{"compound": "delta′-LiAl3", "space_group": "Pm-3m, cubic", "system": "(111) face, 6.9 Å film", "method": "PBEsol", "work function φ [eV]": 4.09}
{"compound": "L10 AuCu", "system": "(110) face, 12.0 Å film", "method": "PBEsol", "DOS within ~0.2 eV of E_F [states/eV per atom]": 0.316}
{"compound": "AgO (argentic oxide)", "space_group": "P42/mmc, tetragonal", "system": "(101) face, 8.3 Å film", "method": "PBEsol", "computed energy band gap [eV]": 0.00, "experiment": "bulk AgO (P21/c): band gap 1.1 eV (upper end of a quoted experimental range)"}
{"compound": "LaLuRh6B4", "space_group": "P6/mmm", "method": "PBE", "DOS within ~0.4 eV of E_F [states/eV per atom]": 0.386, "shear modulus (VRH average) [GPa]": 105.4, "Young's modulus (Voigt–Reuss–Hill average) [GPa]": 270.0, "second-order elastic constant C11 [GPa]": 373.5, "second-order elastic constant C12 [GPa]": 118.3, "second-order elastic constant C13 [GPa]": 140.4}
{"compound": "ordered In0.5Ga0.5AlO3", "space_group": "Cm, monoclinic", "method": "PBE", "computed largest energy gap near the Fermi level [eV]": 2.538, "computed energy of the lowest unoccupied state relative to the highest occupied state [eV]": 2.538}
{"compound": "AlSe (aluminium monoselenide)", "space_group": "C2/m, monoclinic", "system": "isolated sheet, 1 layer", "method": "rev-vdW-DF2", "hole eff. mass (directional harmonic avg.) [m_e]": 0.812}
{"compound": "α-quartz SiO2", "space_group": "P3221", "system": "Ga substituting for Si, 1 in 9", "method": "MACE-MPA-0 (machine-learned potential)", "substitution energy [eV]": 4.85}
{"compound": "Li3In", "space_group": "Fm-3m, cubic", "method": "PBE", "unit cell dimension a [Å]": 6.643, "ρ [g/cm3]": 3.074, "mean nearest-neighbour (NN) spacing [Å]": 2.876, "separation of the closest pair of atoms [Å]": 2.876}
{"compound": "Co2ZnGe", "space_group": "Fm-3m", "method": "PBE", "DOS within ~0.2 eV of E_F [states/eV per atom]": 0.654, "average v_F [10⁵ m/s]": 2.564}
{"compound": "Y2Sc3N5", "space_group": "I4/mmm", "method": "rSCAN", "computed largest energy gap near the Fermi level [eV]": 0.404, "computed energy of the lowest unoccupied state relative to the highest occupied state [eV]": 0.404}
{"compound": "NbWSSe3", "space_group": "P3m1, trigonal", "system": "selenium-site bismuth (BiSe) (site 2 of 3), 8.33% Bi", "method": "r2SCAN+D3(BJ)", "unit cell dimension a [Å]": 3.347, "c lattice constant [Å]": 12.91, "mean distance between the dopant and its 3 nearest neighbours [Å]": 2.913, "relative variation of the volume per atom [%]": 1.344}
{"compound": "Y4InN5", "space_group": "Immm", "method": "optB88-vdW", "remark": "doubtful: it includes the strain energy of another functional's geometry", "ΔE_f [eV per atom]": -1.56}
{"compound": "HfTiO4", "space_group": "P21/c", "method": "WC", "computed energy band gap [eV]": 2.01, "experiment": "HfTiO4 (orthorhombic, Pbcn): optical gap 3.42 eV (film, annealed, indirect allowed transition, XPS Hf:Ti 0.38:0.62, optical absorption)"}
{"compound": "TiMoC2", "space_group": "R-3m, rhombohedral", "method": "r2SCAN", "unit cell dimension a [Å]": 3.055, "c lattice constant [Å]": 15.15}
{"compound": "Hf4AlN3", "space_group": "P63/mmc, hexagonal", "system": "neutral antisite hafnium on the aluminum sublattice (HfAl), 48-atom cell, from the pure elements", "method": "PET-MAD-S 1.6 (machine-learned potential)", "E_form [eV]": 1.21}
{"compound": "MgNiO2", "space_group": "R-3m, rhombohedral", "system": "neutral oxygen vacancy (VO), 28-atom cell", "method": "LDA", "total magnetic moment per cell [μB]": 12, "maximum local spin moment [μB]": 1.497}
{"compound": "Ga2SSe", "system": "sheet", "method": "PET-OMAD-S (machine-learned potential)", "average two-dimensional elastic modulus E_2D [N/m]": 70.70}
{"compound": "ordered Ge0.5Si0.5P", "space_group": "Cm, monoclinic", "system": "isolated sheet, 1 layer", "method": "HSE06@PBE", "VBM depth below vacuum [eV]": 6.04}
{"compound": "titanium(IV) oxide(B)", "system": "(100) face, 11.7 Å film", "method": "revPBE", "computed lowest direct band-gap energy E_dir [eV]": 2.922, "experiment": "bulk TiO2 (anatase, I41/amd): smallest direct gap 3.5 eV"}
{"compound": "ordered HgTe0.25Se0.75", "space_group": "P-43m, cubic", "method": "LDA", "maximum zone-centre phonon frequency ω_max of the modelled cell [cm^-1]": 172.0, "mixing enthalpy with respect to F-43m HgTe and F-43m HgSe [meV per atom]": 9.057}
{"compound": "Sc3In2GaN6", "space_group": "C2/m, monoclinic", "method": "PBE", "average volume per atom [Å^3/atom]": 11.8}
{"compound": "Hg2ZnSTe2", "space_group": "Imm2, orthorhombic", "system": "neutral zinc vacancy (VZn), 30-atom cell, from the pure elements", "method": "PBEsol", "remark": "doubtful", "E_form [eV]": 2.01}
{"compound": "ordered GeS0.5Se0.5", "space_group": "Pmc21, orthorhombic", "system": "isolated sheet, 2 layers", "method": "HSE06@PBE", "computed energy band gap [eV]": 1.68, "experiment": "bulk GeS0.5Se0.5 (alloy, Pnma): band gap 1.28 eV (optical absorption)"}
{"compound": "V2CP MAX phase", "system": "vanadium-site chromium (Cr_V), 6.25% Cr", "method": "PBEsol", "unit cell dimension a [Å]": 3.026, "c lattice constant [Å]": 10.83, "mean distance between the dopant and its 3 nearest neighbours [Å]": 2.007, "relative variation of the volume per atom [%]": -0.377}
{"compound": "ilmenite nickel titanium trioxide", "system": "(0001) face, 13.6 Å film", "method": "PBEsol", "work function φ [eV]": 6.78}
{"compound": "h-TiAl2", "system": "(010) face, 18.1 Å film", "method": "PBEsol", "work function φ [eV]": 4.33}
{"compound": "LiMg2", "space_group": "P63/mmc", "system": "(0001) surface, 15.1 Å film", "method": "PBE", "work function φ [eV]": 3.84}
{"compound": "eitelite Na2MgC2O6", "method": "PBE", "computed largest energy gap near the Fermi level [eV]": 4.555, "computed energy of the lowest unoccupied state relative to the highest occupied state [eV]": 4.555}
{"compound": "ordered Si0.5Ge2.5N4", "space_group": "Pm, monoclinic", "system": "neutral germanium vacancy (VGe) (site 1 of 5), 28-atom cell", "method": "PBEsol", "total magnetic moment per cell [μB]": 4, "maximum local spin moment [μB]": 0.370}
{"compound": "β-gallium sesquioxide", "system": "(001) face, 16.9 Å film", "method": "PBEsol", "VBM depth below vacuum [eV]": 6.82}
{"compound": "Zn2CdS3", "space_group": "Cmc21, orthorhombic", "system": "(100) face, 11.9 Å film", "method": "SevenNet-l3i5 (machine-learned potential)", "surface energy [J m-2]": 0.35}
{"compound": "ordered In0.5Sc0.5N", "space_group": "P3m1, trigonal", "system": "(11-20) face, 5.3 Å film", "method": "PBEsol", "surface energy [J m-2]": 1.59}